First-principles data

rhombohedral Cs₂Rb₂Au₇Sn₂ (R3m, rhombohedral) / LAK (remark: doubtful: it includes the strain energy of another functional's geometry) / Cs₄Au₇Sn₂–Rb₄Au₇Sn₂ mixing energy (R3̄m endmembers as reference) 0.854 meV/atom
orthorhombic ordered Ga₀.₁₂₅Al₀.₈₇₅ (Cmmm, orthorhombic), neutral gallium on the aluminum site (next to 12 Al), Ga-rich case, periodic cell with 32 atoms / PET-OMat-S (machine-learned potential) / ΔEf 0.12 eV
trigonal YScInN₃(112̄0) surface (P3m1, trigonal), t_film = 5.0 Å / PBE / average distance from each atom to its closest neighbor 2.146 Å / slab thickness between the outermost nuclei 3.443 Å / minimum atomic pair distance r_min 2.030 Å
monoclinic Ti₃Hf₂C₂N₃ (Cm, monoclinic) / PBEsol / electronic density of states near the Fermi level (within about 0.4 eV) 0.303 states/eV per atom
tetragonal Na₂Zn(101) surface (I4/mcm, tetragonal), t_film = 6.7 Å / MACE-MPA-0 (machine-learned potential) / surface energy 0.25 J/m²
monoclinic SeS₂ (C2, monoclinic) / MACE-MPA-0+D3(BJ) (machine-learned potential) (remark: doubtful: it relaxed to a cell whose proportions differ from the given one's by over 8%) / alloy formation energy referenced to the P3121 phases of selenium and sulfur 33.88 meV/atom
trigonal ordered MoSe₀.₅Te₁.₅ (P3m1, trigonal), bismuth-on-tellurium substitution (site 6 of 6), 1 in every 18 substituted / rVV10 (remark: doubtful: the moment doesn't fit the electron count, so bands are partly filled on this k-mesh) / net spin magnetisation per cell 0.504 Bohr magnetons / largest atomic spin magnetic moment 0.081 Bohr magnetons
tetragonal Ba₂HfRuO₆ (P4/mmm, tetragonal), fluorine-on-oxygen substitution (next to 2 Ru), 8.33% F doping / PBEsol (remark: not the ground state) / electronic density of states near the Fermi level (within about 0.4 eV) 0.310 states/eV per atom
monoclinic Sc₂Ga₂SiO₈ (C2/m, monoclinic) / SevenNet-0 (machine-learned potential) / E_f -2.57 eV atom⁻¹
pyrite IrO₂(001) surface, t_film = 9.7 Å / revPBE / workfunction 5.28 eV
trigonal In₂GaP₃ (P3m1, trigonal), germanium-on-indium substitution (site 2 of 2), 1 in every 8 substituted / WC (remark: doubtful: it includes the strain energy of another functional's geometry) / substitution energy 0.93 eV
monoclinic GaAlO3 (C2/m), (100) surface, 17.5 Å film / HSE06@PBE / theoretical energy band gap 5.02 eV [experiment: GaAlO3 (alloy, R-3c): band gap = 6.45 eV (film, XPS energy-loss onset)]
monoclinic ordered Hf₀.₅Ti₀.₅MoSi₂(100) surface (C2/m, monoclinic), t_film = 6.3 Å / r2SCAN / workfunction 3.93 eV
tetragonal CuBiOTe (P4/nmm, tetragonal), platinum-on-copper substitution, 1 in every 8 substituted / PBEsol / electronic density of states near the Fermi level (within about 0.4 eV) 0.184 states/eV per atom
GaAlP2 (R3m), neutral Al vacancy, 28-atom cell, from the pure elements / PBEsol / ΔEf 3.02 eV
TiSnS2Se2 (P2/m), sheet, 2 layers / LDA / workfunction 6.04 eV